First-principles data

Task: estimate the PET-OMat-S (machine-learned potential) result for a (100)-oriented surface of cobalt nickel silicide CoNi2Si6 in #71 (5.7 Å film).
Answer: surface formation energy 1.45 J m-2

Task: estimate the GFN1-xTB (tight binding) result for In6P4SbAs in #5.
Answer: mean atomic volume 27.8 Å³/atom

Q: What does GFN1-xTB (tight binding) give for As substituting for Ge (site 2 of 2) in GeSi3 in #8 (12.5% As)?
A: The computed largest energy gap near the Fermi level is 0.530 eV and the computed occupied-unoccupied gap is 0.000 eV.

Task: estimate the PBE0@PBE result for the (010) surface of Li5AlO4 in Pmmn (12.8 Å film).
Answer: computed E_g (direct) 5.410 eV

Task: estimate the r²SCAN result for a (11-20)-oriented anti-CdCl2-type Cs2O surface in #166 (4.1 Å film).
Answer: EA 0.90 eV
When Cs2O (R-3m) is measured, the electron affinity is 0.6 eV.

Task: estimate the LDA result for MoGeSi in #107.
Answer: density of states within about 0.2 eV of the Fermi energy 0.117 states/eV per atom, isotropic shear modulus μ (Hill approximation) 172.9 GPa, E_VRH 404.4 GPa, second-order elastic constant C11 395.5 GPa, second-order elastic constant C12 112.5 GPa and second-order elastic constant C13 93.55 GPa

Q: What does PBEsol give for a (100)-oriented GaPO4 surface in #82 (7.4 Å film)?
A: The mean NN distance is 1.590 angstrom, the z_max − z_min of the slab's atomic positions is 6.732 angstrom and the shortest interatomic distance is 1.461 angstrom.

Q: What does PBEsol give for the (11-20) surface of NaBiS2 in R-3m (8.0 Å film)?
A: The ionization potential is 4.79 eV.

Task: estimate the r²SCAN result for a (100)-oriented surface of magnesium zinc oxide Mg4ZnO5 in #12 (8.6 Å film).
Answer: ionization potential 4.46 eV

Task: estimate the WC result for a (001)-oriented surface of titanium oxide TiO2 in #62 (9.0 Å film).
Answer: ionization potential 6.44 eV
When TiO2 (P42/mnm) is measured, the ionisation energy is 7.36 eV (single crystal, (001) face, photoelectron spectroscopy).

Task: estimate the PBEsol result for a (100)-oriented surface of tantalum niobium nitride TaNbN2 in #44 (4.3 Å film).
Answer: mean NN distance 2.071 angstrom, z_max − z_min of the slab's atomic positions 2.870 angstrom and shortest interatomic distance 2.044 angstrom

Q: What does PBEsol give for Cr substituting for Mn in manganese sulfide MnS2 in #227 (25% Cr) (remark: doubtful)?
A: The density of states within about 0.4 eV of the Fermi energy is 0.475 states/eV per atom and the net magnetic moment of the simulation cell (spin only) is 10.44 μ_B.

Task: estimate the r²SCAN result for a (110)-oriented Li2ClF surface in #123 (11.8 Å film).
Answer: computed E_g (direct) 7.240 eV

Q: What does PBEsol give for Zn substituting for Al in 211 MAX phase AlNb2C (1 in 8)?
A: The lattice constant a is 3.089 angstrom, the cell parameter along the c axis is 13.83 angstrom, the average bond length at the dopant site (12 nearest neighbors) is 2.970 angstrom and the ΔV_atom/V_atom is -0.053 %.

Task: estimate the r²SCAN result for a (11-20)-oriented surface of zirconium titanium nitride ZrTiN2 in #166 (4.7 Å film).
Answer: mean NN distance 2.116 angstrom, z_max − z_min of the slab's atomic positions 3.029 angstrom and shortest interatomic distance 2.038 angstrom

Q: What does PBE+D3(BJ) give for W4SSe7 in #156?
A: The computed largest energy gap near the Fermi level is 0.729 eV and the computed occupied-unoccupied gap is 0.729 eV.